Simulation summary

Calculations on In2MnZnF6 (Fm-3m, no. 225) with HISS yield a theoretical largest energy gap near the Fermi level of 4.085 eV, a theoretical HOMO-LUMO gap of 4.085 eV and a largest local spin magnetic moment μ_spin of 4.498 μB.
With MS0, we obtain for neutral Mo_Al in ordered W0.5Mo2.5Al (P-4m2, no. 115) (32-site supercell) a N(E) within ~0.4 eV of EF of 0.505 states/eV per atom.
With r²SCAN, we obtain for Rb4I7Cl (Amm2) a formation enthalpy of -1.33 eV per atom.
Calculations on Na_Ti in MgAgAs-type TiPtGe (1 in every 8 substituted) with r²SCAN yield an a-axis length of 5.979 Å, a mean dopant-site bond length (CN = 4) of 2.692 Å and a relative change in volume per atom of 1.492 %.
Calculations on a (110)-oriented W4Pt5Cu surface (P4/mmm, no. 123) (thickness t = 7.7 Å) with PBEsol yield a γ_surf of 2.84 J/m².
With BEEF-vdW, we obtain for PtTaNbTe6 (Cm, no. 8) a cell volume per atom of 29.0 Å³/atom.
With r²SCAN, we obtain for a (11-20)-oriented slab of RbRuF6 (thickness t ≈ 8 Å) a conduction band minimum below the vacuum level of 6.38 eV.
With r²SCAN, we obtain for I_Se (6-fold site) in SrCaMnSe3 (Cmcm, no. 63) (1 in every 18 substituted) (remark: not the ground state) a net spin magnetisation per cell of 29 μB and a largest local spin magnetic moment μ_spin of 4.331 μB.
With HSE06, we obtain for Co_Ti (7-fold site) in Ti5Te4 (I4/m, no. 87) (1 in every 15 substituted) a substitution energy of 1.98 eV.
With HSE06, we obtain for Zr_Nb (site 3 of 5) in ordered NbAs0.5P0.5 (C2, no. 5) (1 in every 16 substituted) (remark: doubtful: it includes the strain energy of another functional's geometry) a substitution energy of -0.30 eV.
Calculations on beta-CuCNS (R3m, no. 160) with GW (G₀W₀@PBEsol) yield a theoretical band-gap energy of 3.11 eV. In experiments on it, the band gap is 3.6 eV (beta, hexagonal (rhombohedral), powder, UV-visible absorption).
Calculations on Pb_In in ordered LiIn0.5Al0.5Se2 (I-42m, no. 121) (1 in every 4 substituted) with optB86b-vdW (remark: doubtful: it includes the strain energy of another functional's geometry) yield a substitution energy of 1.04 eV.